First-principles data

## tetragonal PbBaZr2O6 (P4/mmm, No. 123), -2% [100] uniaxial strain
PET-MAD-S 1.6 (machine-learned potential) results
atomic volume: 14.4 Å^3/atom

## rhombohedral potassium niobium oxide (R3m, No. 160), -2.4% [11-20] uniaxial strain
optB88-vdW results
atomic volume: 13.1 Å^3/atom
experiment: unstrained KNbO3 (P4mm): volume = 12.98 Å³/atom (diffraction)

## monoclinic lithium gallium sulfide (P2_1, No. 4)
GGA-PBEsol results
atomic volume: 20.3 Å^3/atom
experiment: LiGaS2 (Pna21): volume = 19.90 Å³/atom (diffraction)

## monoclinic AlW3Mo4 (P2, No. 3)
EAM (force field) results
atomic volume: 16.0 Å^3/atom